Formula	Space group	System	observed	Method	Remark	Result
HfPtSi	F-43m	-	-	PET-MAD-S 1.6+D3(BJ) (machine-learned potential)	-	shear modulus (Hill average) 69.65 GPa; Young's modulus (Hill average) 184.8 GPa; elastic constant C11 251.7 GPa; elastic constant C12 140.7 GPa; elastic constant C44 81.04 GPa; Poisson's ratio (Hill average) 0.327
WMoGeSi3	P4mm	-	-	DFT (LDA)	-	density of states within about 0.2 eV of the Fermi level 0.120 states/eV per atom
TaSnSe₄	P2/m	-	-	PBE+D3(BJ)	-	volume 24.2 Å³/atom
TiSnS₂Se₂	Pm	constrained to the ZrSnS₂Se₂ lattice	-	PBE+D3(BJ)	-	density of states within about 0.2 eV of the Fermi level 0.272 states/eV per atom
Ga₂AlPAs₂	I-4m2	biaxial ε∥ = +1%, (001) plane	-	DFT (r2SCAN)	-	volume 22.3 Å³/atom
Sc₃V₂Si₃	P6₃/mcm	-	-	DFT (PBE)	-	formation energy -0.68 eV/atom
ordered NiGe₀.₁₂₅Si₀.₈₇₅	Cm	biaxial ε∥ = +1.6%, (001) plane	-	GFN1-xTB (tight binding)	doubtful: it relaxed to a cell whose proportions differ from the given one's by over 8%	energy relative to the unstrained cell 1.412 meV/atom; mean in-plane stress, positive in tension 0.847 GPa
Na2LiSbO4	P-6m2	+1% biaxial strain in the (0001) plane	-	MACE-MPA-0 (machine-learned potential)	-	lowest optical phonon at the zone centre (negative if imaginary) 95.07 cm⁻¹
Sr₂HfGeO₆	Fm-3m	constrained to the Sr₂HfSnO₆ lattice	-	HSE06@PBE	-	calculated band gap 4.99 eV
PtAs₂ (platinum diarsenide)	Pa-3	-	volume = 17.70 Å³/atom (diffraction)	DFT (PBE)	-	volume 18.6 Å³/atom
Cs₃AlO₃	P2₁/c	+1.5% [100]/[010] shear strain	-	DFT (PBEsol)	-	energy relative to the unstrained cell 0.166 meV/atom; shear stress 0.145 GPa
hexagonal-diamond germanium	P6₃/mmc	-2.4% (10-10) biaxial strain, out-of-plane dimension fixed	unstrained Ge (4-layer polytype, P63/mmc): highest zone-centre phonon = 299 cm⁻¹ (powder, Raman)	optB86b-vdW	doubtful: the k-mesh, or the interpolation on it, may be too coarse; without LO-TO splitting	highest zone-center phonon 293 cm-1
ordered CuGa₀.₅Al₀.₅O₂	P-3m1	-	-	DFT (PBE)	doubtful	hole mass (harmonic mean over directions) 4.203 m_e
Sr3CdF8	Pm-3m	-	-	PET-MAD-S 1.6 (machine-learned potential)	-	bulk modulus 81 GPa
ordered SnZr₀.₅Ti₀.₅O₃	P4/mmm	-	-	DFT (PBEsol)	-	volume 13.0 Å³/atom
Ni₇Si₄	P-6m2	-	-	rSCAN	-	calculated band gap 0.00 eV